Calculated properties

formula	symmetry	case	functional	remark	result	measured
Li₆PAs	P-6m2	ε_biax = +1.5% in the (10-10) plane	HSE06@PBE	-	calculated minimum direct energy gap 2.503 eV	-
Pt2SSe3	Cm	-	rev-vdW-DF2	-	atomic volume 20.0 A^3/atom	-
Hf4ZrC4N	R3m	-	LAK	-	density of states N(E) averaged over approximately E_F ± 0.2 eV 0.136 states/eV per atom	-
Mo₃CrN₄	P-3m1	-	DFT (PBEsol)	without LO-TO splitting	top zone-centre optical mode 643 cm-1	-
ScSr₂TaO₆	Pmm2	-	DFT (PBEsol)	doubtful	electron band mass 0.45 m_e	-
In₄PSb₃	Amm2	-	PET-OMat-S (machine-learned potential)	-	bulk modulus B 41 GPa	-
AlBNAs	R3m	-	PET-OMat-S (machine-learned potential)	-	arithmetic mean of the Voigt and Reuss shear moduli 96.73 GPa; Hill-averaged Young's modulus 236.5 GPa; c11 311.1 GPa; c12 64.60 GPa; c13 52.44 GPa; c33 318.4 GPa	-
WS2	P63/mmc	+3% biaxial strain in the (0001) plane	LDA (VWN)+SOC	-	calculated minimum direct energy gap 1.256 eV	unstrained WS2 (P63/mmc): smallest direct gap 1.97 eV (spectroscopic ellipsometry)
FeBi₂Se₄	-	2D sheet, +1.5% equibiaxial in-plane strain	HSE06 hybrid DFT	-	calculated band gap E_g 0.00 eV	-
GaHF₂	P4/mmm	-	DFT (PBE)	-	atomic volume 12.8 A^3/atom	-
Ba₂EuGe₂	P4₃2₁2	-	PBE+U	-	calculated E_g sampled on the k-grid (possibly larger than the full-zone gap, set to 0 when less than 0.1 eV) 0.43 eV	-
In₄PAs₂Sb	Pm	-3% [010] uniaxial strain	DFT-LDA	-	calculated band gap E_g 0.00 eV	-